Simulation summary

Task: estimate the r²SCAN result for tetragonal Gd1 Pt1 Zn2 (I4/mmm).
Answer: volume 17.3 Å³/atom

Task: estimate the r²SCAN result for NaCaPt2In (Imm2).
Answer: density 8.61 g/cm³, cohesive energy 4.09 eV/atom and states at Fermi level 0.38 per eV per atom

Q: What does r2SCAN+rVV10 give for triclinic B7 F3 O9 (P1) (spin-paired calculation)?
A: The energy of formation is -2.64 eV/atom.

Task: estimate the r²SCAN result for 6R-CaGe₂.
Answer: density 4.39 g/cm³, energy above competing phases -52 meV/atom, cohesive energy 3.84 eV/atom and states at Fermi level 0.11 per eV per atom

Task: estimate the r2SCAN+U result for Ra2NiPoO6 (Fm-3m).
Answer: largest atomic moment 1.68 μB, magnetisation 0.00 T and lead of parallel spins over the best other order -65.4 meV per magnetic atom

Task: estimate the GGA-PBEsol result for tetragonal Pb2 Sm1 Tl1 (P4/mmm).
Answer: energy to lift an f electron into the empty bands, in the Hubbard-I limit 6.1 eV

Task: estimate the r2SCAN+U+rVV10 result for orthorhombic Fe3 O6 V1 (Pna2₁).
Answer: density 4.93 g/cm³ and energy above competing phases 36 meV/atom

Task: estimate the r2SCAN+rVV10 result for hexagonal As6 Cl2 O21 Pb7 (P6₃/m).
Answer: volume 18.1 Å³/atom

Task: estimate the a study of an altermagnet's splitting in HSE06 (with r2SCAN+U's k-mesh correction) result for tetragonal Br1 F5 Mo2 (I4₁md).
Answer: mean altermagnetic splitting in HSE06 0.053 eV

Task: estimate the r2SCAN+rVV10 result for trigonal Ba3 P2 S8 (P3̄m1).
Answer: net moment 0.00 μB/atom

Task: estimate the r²SCAN result for Ir2Cu (P-6m2).
Answer: computed band gap 0.00 eV

Q: What does HSE give for triclinic Ba2 H5 O10 P3 (P1)?
A: The computed band gap is 7.64 eV.

Task: estimate the r²SCAN result for tetragonal Mg3 Zr5 (I4/mmm).
Answer: net moment 0.00 μB/atom

Q: What does HSE give for orthorhombic Hf4 O13 Ta2 (Ima2)?
A: The net moment is 0.00 μB/atom.

Task: estimate the r2SCAN+rVV10 result for tetragonal As1 Li3 Mn2 Te2 (P4/nmm).
Answer: volume 22.2 Å³/atom

Task: estimate the optB86b-vdW result for Ti2CuAg (Pmma).
Answer: net moment 0.00 μB/atom

Q: What does r²SCAN give for gamma''-NbNi₃ (I4/mmm)?
A: The bulk modulus is 230 GPa.

Task: estimate the HSE result for K2Sn2BiSb (P3m1).
Answer: net moment 0.00 μB/atom

Task: estimate the r²SCAN result for orthorhombic Cs1 Nb1 O3 (Pbcm).
Answer: shear modulus 9 GPa and Young's modulus 23 GPa

Task: estimate the r²SCAN result for tetragonal Ge2 K1 Mg4 Sb1 (P4/mmm).
Answer: bulk modulus 44 GPa

Q: What does r2SCAN+U give for trigonal Mn1 O6 Pb1 Te1 (P312)?
A: The net moment is 0.00 μB/atom.

Q: What does r²SCAN give for trigonal Eu1 Mo2 Na1 O8 (P3̄m1) (remark: the magnetic order is undecided)?
A: The net moment is 0.50 μB/atom.

Q: What does GGA-PBE give for cubic Co1 Ni1 Sc1 Zr1 (F4̄3m)?
A: The energy of formation is -0.39 eV/atom.

Task: estimate the r2SCANh result for triclinic Ag3 F8 (P1̄).
Answer: largest atomic moment 0.60 μB and magnetisation 0.00 T

Task: estimate the PBEsol+DMFT on the frontier bands at 600 K, paramagnetic result for VI2Br (Cmcm) (kelvin: 600).
Answer: gap of the paramagnet by DMFT on the frontier bands 0.00 eV, lasting local moment by DMFT on the frontier bands 1.9 μB and instantaneous local moment along one axis by DMFT on the frontier bands 1.97 μB

Task: estimate the r²SCAN result for trigonal As1 La2 P1 Pt2 (P3̄m1).
Answer: volume 21.9 Å³/atom

Task: estimate the r²SCAN result for monoclinic Ba3 Fe4 Mo1 O12 (C2) (transition: Curie).
Answer: energy of disordered spins above the order 223 meV per spin, share of their size that disordered spins keep 102 % and change of pressure as the spins disorder 1.3 GPa

Q: What does r2SCAN+D4 give for alpha-AgSbS2 (C2/c)?
A: The volume is 23.4 Å³/atom.
Measurements on it find a volume of 23.17 Å³/atom (diffraction).

Q: What does r2SCAN+U give for BiFeF6 (R-3)?
A: The density is 5.18 g/cm³ and the energy above competing phases is 54 meV/atom.

Task: estimate the r²SCAN result for tetragonal Al1 Cu2 In1 S4 (I4̄).
Answer: net moment 0.00 μB/atom

Task: estimate the GGA-PBE result for hexagonal O5 Os1 Rb2 (P6₃/mmc).
Answer: density 4.39 g/cm³, energy above competing phases -76 meV/atom and cohesive energy 4.58 eV/atom

Task: estimate the r2SCAN+U result for monoclinic O4 V1 Yb2 (P2₁/c).
Answer: volume 11.8 Å³/atom